Computed values

monoclinic KLaNiWO<sub>6</sub> [P2<sub>1</sub>/m, No. 11] / HSE06 / atomic volume: 12 Å³/atom
orthorhombic ordered TiGe<sub>1.5</sub>Si<sub>0.5</sub> [Pmma, No. 51] / r²SCAN / theoretical electronic band gap: 0.0 eV
BeZnSi2As4 [I-4] / r²SCAN / density ρ: 4.43 g/cc / formation energy with respect to competing phases: 10 meV per atom / crystal binding energy relative to isolated atoms: 3.54 eV atom⁻¹
rhombohedral MgGaPSe [R3m, No. 160] / r²SCAN+rVV10 / E<sub>f</sub>: -0.9 eV atom⁻¹
triclinic AgGa<sub>5</sub>Se<sub>8</sub> [P1, No. 1] / r²SCAN+rVV10 / formation energy with respect to competing phases: 7 meV per atom
orthorhombic RbCuSiTe<sub>2</sub>Se [C222<sub>1</sub>, No. 20] / r²SCAN+rVV10 / compression modulus: 19 GPa
Sr3MgSi2O8 [C2/c] / HSE06 / theoretical electronic band gap: 6.6 eV [lab value: Sr3MgSi2O8 (monoclinic P21/a, P21/c): band gap 5.96 eV (powder, diffuse reflectance spectroscopy)]
tetragonal ordered Cd<sub>0.5</sub>Zn<sub>0.5</sub>Ga<sub>2</sub>Se<sub>2</sub>S<sub>2</sub> [P-42m, No. 111] / r²SCAN / net magnetization: 0.0 μ_B/atom